DFT results

Experiment gives Ga0.75Al0.25N (alloy, P63mc) a band gap of 3.95 eV (film, 106 nm, 300 K, spectroscopic ellipsometry). Calculations on ordered Ga0.75Al0.25N (P-43m, No. 215) with PBE yield a calculated smallest direct gap of 2.153 eV. Calculations on MoTiSr2O6 (I4/m, No. 87) (-3% uniaxial strain along [100]) with PBE yield a volume of 12.4 Å³/atom. With PBE+D3, we obtain for Sn6C5Ge (P3m1, No. 156) a density of states within about 0.4 eV of the Fermi level of 0.169 states/eV per atom. Calculations on NbGe2Sb (R3m, No. 160) with r²SCAN yield a calculated band gap of 0.00 eV. Calculations on Ni2CoIrSi4 (Pm, No. 6) (-1.5% biaxial strain in the (001) plane) with MACE-MPA-0 (machine-learned potential) yield a volume of 12.5 Å³/atom. With LDA, we obtain for ordered SrHf0.5Zr0.5O3 (P21/c, No. 14) (+1.6% biaxial strain in the (001) plane) a mean electron effective mass of 0.61 m_e. With PW91, we obtain for MgGeN2 (R3m) a volume of 12.6 Å³/atom. With SevenNet-l3i5+D3(BJ) (machine-learned potential), we obtain for TiMg2SiO6 (R3, No. 146) a formation energy of -2.88 eV/atom. With PBEsol, we obtain for TiMoN2 (P-6m2) a density of states within about 0.2 eV of the Fermi level of 0.441 states/eV per atom and a mean Fermi velocity of 4.429 10⁵ m/s. With PBE, we obtain for half-Heusler SnPdZr (-0.75% biaxial strain in the (111) plane) (remark: without LO-TO splitting) a highest zone-center phonon frequency of 194 cm-1. In the lab, unstrained BN (F-43m) shows a volume of 5.91 Å³/atom (diffraction). Calculations on wurtzite BN (-0.8% biaxial strain in the (11-20) plane) with PBE yield a volume of 5.9 Å³/atom. With r²SCAN, we obtain for ZrSnCa2O6 (Fm-3m, No. 225) (on the lattice of Pb2SnZrO6) a mean distance to the nearest neighbour of 2.219 Å and a mean distance from the Ca site to its 12 nearest neighbours of 2.910 Å. With PBEsol, we obtain for Ni3PtTi4Si4 (Pm, No. 6) a volume of 13.2 Å³/atom. With r²SCAN, we obtain for Ga3BP4 (R3m) a mean electron effective mass of 0.24 m_e. With PBE, we obtain for LiAuCsCl3 (Ama2, No. 40) a mean electron effective mass of 1.24 m_e. With LDA, we obtain for hcp Y (P63/mmc, No. 194) (remark: without LO-TO splitting) a highest zone-center phonon frequency of 152 cm-1.